Compound  Symmetry  Case  Theory  Remark  Result  lab value
monoclinic Y6SiS5  C2/m, #12  substitutional In on the Y site (In(Y)) (site 1 of 2), 1 out of 18  HSE06  doubtful: it includes the strain energy of another functional's geometry  substitution energy 3.42 eV  -
orthorhombic Au5Cu3  Cmmm, #65  -  vdW-DF3-opt2  -  near-Fermi-level density of states (DOS, window half-width ≈ 0.4 eV) 0.289 states/eV per atom  -
Cu2ZnGeTe4  I-4  S substituting for Te, 1 in 16  HSE12s  doubtful  calculated maximum gap around the Fermi energy 0.653 eV  -
Hf2GaC  R3m  neutral Hf-on-Ga antisite, 28-atom cell  r²SCAN  -  largest displacement of a host atom 0.169 Å  -
hexagonal WAl5  P6322, #182  substitutional Co on the W site (Co(W)), 12.5% Co-doped  r²SCAN  -  a 4.853 Å; unit cell dimension c 8.826 Å; ⟨dNN⟩ (dopant site, 12-fold coordination) 2.745 Å; per-atom volume change ΔV/V0 -0.701 %  -
rhombohedral Ni3GaC  R-3m, #166  -  HSE06  -  V/N 10.4 Å3/atom  -
Ga2Al2NP3  R3m  (11-20) surface, 9.2 Å film  mBEEF  -  electron affinity χ 4.03 eV  -
orthorhombic chromium antimony triselenide  Pnma, #62  substitutional Hg on the Sb site (Hg(Sb)), 1 out of 8  r2SCAN+rVV10  -  substitution energy 1.31 eV  -
MnCu2Zn6  C2/m  (010) surface, 3.8 Å film  HSE12  not the ground state  magnetic moment per atom 0.48 μ_B/atom  -
rhombohedral Ca3LaNi8  R3m, #160  -  r2SCAN+rVV10  -  near-Fermi-level density of states (DOS, window half-width ≈ 0.4 eV) 0.757 states/eV per atom  -
hexagonal Y6PtIn2  P-62m, #189  substitutional Hf on the Y site (Hf(Y)) (14-fold site), 1 out of 18  v2-sregTM  -  near-Fermi-level density of states (DOS, window half-width ≈ 0.4 eV) 1.298 states/eV per atom  -
rhombohedral La2MnNiO6  -  substitutional Mg on the Ni site (Mg(Ni)), 1 out of 4  r2SCAN+rVV10  -  net magnetic moment of the simulation cell (spin only) 18 μB; maximum site-projected spin moment 2.761 μB  -
Ba7Sb4O  C2/m  neutral Ba vacancy (site 4 of 4), 36-atom cell  r2SCAN+rVV10  -  calculated maximum gap around the Fermi energy 0.931 eV; calculated energy gap between occupied and unoccupied states 0.195 eV  -
monoclinic Mg2Cd2S3Se  Cm, #8  (0 1 0) slab, film thickness 10.3 Å  HSE06  -  avg. NN distance rNN 2.458 Å; distance between the top and bottom atomic planes of the slab 8.956 Å; separation of the closest pair of atoms 2.359 Å  -
Ni3CuAl6  P3m1  Au substituting for Cu, 1 in 4  r²SCAN  -  substitution energy -0.13 eV  -
rhombohedral Ta6Ru7  R-3m, #166  -  PBEsol  -  ΔEf -0.17 eV atom⁻¹  -
rhombohedral Sc4Ru2ZnGa  R-3m, #166  (11-20) slab, film thickness 6.9 Å  HSE06  doubtful: it includes the strain energy of another functional's geometry  surface energy per unit area 1.60 J m⁻²  -
MgGa2GeN4  Pmm2  -  DD-RSH-CAM  -  calculated band gap 2.75 eV  -
monoclinic HfSn3S5Se3  Pm, #6  substitutional Bi on the Sn site (Bi(Sn)) (site 2 of 3), 1 out of 9  rVV10  doubtful: the moment doesn't fit the electron count, so bands are partly filled on this k-mesh  net magnetic moment of the simulation cell (spin only) 0.769 μB; maximum site-projected spin moment 0.060 μB  -
Hf2AuN  P63/mmc  Ag substituting for Au, 1 in 8  r²SCAN  -  a 3.243 Å; unit cell dimension c 13.94 Å; ⟨dNN⟩ (dopant site, 12-fold coordination) 3.088 Å; per-atom volume change ΔV/V0 0.092 %  -
tetragonal Be2SnSiP4  I-4, #82  (1 0 0) slab, film thickness 5.2 Å  HSE06  -  ionization potential (IP) 5.16 eV  -
rhombohedral perovskite lanthanum gallate  -  substitutional Hg on the Ga site (Hg(Ga)), 1 out of 6  r²SCAN  -  calculated maximum gap around the Fermi energy 2.922 eV; calculated energy gap between occupied and unoccupied states 0.000 eV  undoped LaGaO3 (orthorhombic perovskite, Pnma): band gap = 4.4 eV
orthorhombic ordered In0.5Ga0.5As  Pmm2, #25  substitutional Bi on the As site (Bi(As)) (next to 3 Ga and 1 In), 1 out of 12  optB88-vdW  doubtful: it includes the strain energy of another functional's geometry  substitution energy 0.85 eV  -
cubic Sr2MgAg  Fm-3m, #225  substitutional Cd on the Mg site (Cd(Mg)), 1 out of 8  r²SCAN  -  near-Fermi-level density of states (DOS, window half-width ≈ 0.4 eV) 0.783 states/eV per atom  -
monoclinic ordered GaP0.5As0.5  P21/m, #11  (0 1 0) slab, film thickness 17.6 Å  WC  -  surface energy per unit area 0.80 J m⁻²  -
NaCl-type thulium monosulfide  -  -  PBEsol  doubtful: the average over energy may be far from the value at the Fermi level itself, and can even change the other way  near-Fermi-level density of states (DOS, window half-width ≈ 0.2 eV) 4.340 states/eV per atom  -
orthorhombic TaNiP  Pnma, #62  (1 0 0) slab, film thickness 9.1 Å  HISS  doubtful: it includes the strain energy of another functional's geometry  surface energy per unit area 2.87 J m⁻²  -
monoclinic NbW2S3TeSe2  Cm, #8  -  rVV10  -  V/N 21.5 Å3/atom  -
MoSSe  Pmma  neutral S vacancy, 24-atom cell  TASK  -  calculated maximum gap around the Fermi energy 0.243 eV; calculated energy gap between occupied and unoccupied states 0.243 eV  MoSSe (P3m1): band gap = 1.96 eV (film, 1 layer, 13 K, scanning tunnelling spectroscopy)
orthorhombic ordered Ba0.5Sr0.5Ge  Pmc21, #26  neutral Sr monovacancy (V(Sr)), cell size N_atoms = 32  rev-vdW-DF2  -  near-Fermi-level density of states (DOS, window half-width ≈ 0.4 eV) 0.423 states/eV per atom  -
tetragonal Mg2Au9Zn  P4/mmm, #123  -  HSEsol  doubtful  near-Fermi-level density of states (DOS, window half-width ≈ 0.4 eV) 0.230 states/eV per atom  -
tetragonal LaCoBN  P4/nmm, #129  (1 0 0) slab, film thickness 9.2 Å  HSE06  -  electron work function 2.90 eV  -